{"formula": "TaGd3O7", "sg": "Cmcm, orthorhombic", "xc": "DFT-HSE06", "computed band gap [eV]": 4.8}
{"formula": "BiAl8As7", "sg": "F-43m, cubic", "xc": "DFT-HSE06", "computed band gap [eV]": 1.3}
{"formula": "In2HgSe2", "sg": "R-3m, rhombohedral", "xc": "DFT-HSE06", "computed band gap [eV]": 1.0}
{"formula": "RhAs", "sg": "Pnma, orthorhombic", "xc": "DFT-PBEsol", "computed band gap [eV]": 0.0, "observed": "band gap 0 eV (B31, a metal, no gap)"}
{"formula": "Zn2Si2As3P", "sg": "C2, monoclinic", "xc": "an optimally tuned hybrid with spin-orbit coupling", "computed band gap [eV]": 1.8}
{"formula": "Hg3Mg8PbS12", "sg": "P1, triclinic", "xc": "r2SCANh", "computed band gap [eV]": 2.2}
{"formula": "BaTi2O5", "sg": "Pnma", "xc": "DFT-HSE06", "computed band gap [eV]": 4.7, "observed": "BaTi2O5 (C2): band gap 3.4 eV (single crystal, optical absorption edge)"}
{"formula": "Sr3SbP", "sg": "P2_1/c, monoclinic", "case": "start: r²SCAN", "xc": "GW (G0W0@r2SCAN)", "computed band gap [eV]": 1.4}